Computed values

- HfMoSe3Te (P3m1): rev-vdW-DF2 lattice constant a 3.480 Å, lattice constant c 13.43 Å
- C54 titanium disilicide, W_Ti defect, substitution level 1/12: GGA-PBEsol lattice constant a 4.758 Å, lattice constant b 8.175 Å, lattice constant c 8.501 Å, mean distance from the doped site to its 10 nearest neighbours 2.666 Å, change in volume per atom -0.473 %
- SnSSe (R3m): GGA-PBEsol lattice constant a 7.489 Å, lattice constant c 18.29 Å
- Al3P2As (P1), Se substituting for As (site 1 of 2), 1 in 4: GGA-PBE lattice constant a 3.939 Å, lattice constant b 6.860 Å, lattice constant c 10.41 Å, mean distance from the doped site to its 4 nearest neighbours 2.547 Å, change in volume per atom -0.384 %
- N6 Sc5 Y1 (Pmmm), Pb_Sc defect (site 2 of 3), substitution level 1/10: r²SCAN lattice constant a 3.259 Å, lattice constant b 4.628 Å, lattice constant c 9.780 Å, mean distance from the doped site to its 6 nearest neighbours 2.365 Å, change in volume per atom 2.256 %
- PbCl2-type calcium difluoride: GGA-PBEsol lattice constant a 5.904 Å, lattice constant b 3.564 Å, lattice constant c 6.952 Å, density 3.545 g/cm³, mean distance to the nearest neighbour 2.299 Å, shortest distance between two atoms 2.285 Å [experiment: a = 6.018, b = 3.614, c = 7.023 Å (single crystal, single-crystal X-ray diffraction, on the paper's own axes); CaF2 (Fm-3m): density = 3.18 g/cm³ (natural)]
- Hf1 O8 Ti3 (Immm), Ta_Ti defect (site 2 of 2), substitution level 1/9: GGA-PBEsol lattice constant a 6.055 Å, lattice constant b 6.591 Å, lattice constant c 6.609 Å, mean distance from the doped site to its 6 nearest neighbours 1.986 Å, change in volume per atom 1.305 %
- As2 Cd2 Sr1 (P-3m1), Ba_Sr defect, substitution level 1/6: r²SCAN lattice constant a 4.494 Å, lattice constant c 7.506 Å, mean distance from the doped site to its 6 nearest neighbours 3.263 Å, change in volume per atom 1.202 %
- alpha-beryllium diiodide (Ibam), B_Be defect, dopant: B, 10%: PBE+D3(BJ) lattice constant a 5.908 Å, lattice constant b 11.22 Å, lattice constant c 5.975 Å, mean distance from the doped site to its 4 nearest neighbours 2.394 Å, change in volume per atom -0.144 %
- Ni3Fe (I4/mmm), Au substituting for Ni (site 1 of 2), 1 in 24: GGA-PBEsol lattice constant a 3.509 Å, lattice constant c 7.034 Å, mean distance from the doped site to its 12 nearest neighbours 2.552 Å, change in volume per atom 2.140 %
- Cs2MgZnF6 (Fm-3m), Sb substituting for Zn, 1 in 4: r²SCAN lattice constant a 8.545 Å, mean distance from the doped site to its 6 nearest neighbours 2.368 Å, change in volume per atom 5.173 %
- scandium orthoaluminate (ScAlO3) (R-3): LDA lattice constant a 4.998 Å, lattice constant c 13.57 Å
- Al2 As1 P1 (R3m), Se_As defect, substitution level 1/13: GGA-PBEsol lattice constant a 3.938 Å, lattice constant c 19.34 Å, mean distance from the doped site to its 4 nearest neighbours 2.524 Å, change in volume per atom -0.280 %
- Al3 As1 Ga2 Sb4 (R3m): GGA-PBE lattice constant a 4.335 Å, lattice constant c 53.02 Å, density 4.517 g/cm³, mean distance to the nearest neighbour 2.627 Å, shortest distance between two atoms 2.495 Å
- Ge1 S4 Sn1 (P3m1), Cl_S defect (site 2 of 4), dopant: Cl, 6.25%: r2SCAN+D3(BJ) lattice constant a 3.551 Å, lattice constant c 11.84 Å, mean distance from the doped site to its 3 nearest neighbours 2.656 Å, change in volume per atom 1.129 %
- Al1 As1 Ga2 P2 (Imm2): GGA-PBEsol lattice constant a 3.901 Å, lattice constant b 11.71 Å, lattice constant c 5.521 Å, density 3.994 g/cm³, mean distance to the nearest neighbour 2.372 Å, mean distance from Al to its 4 nearest neighbours 2.400 Å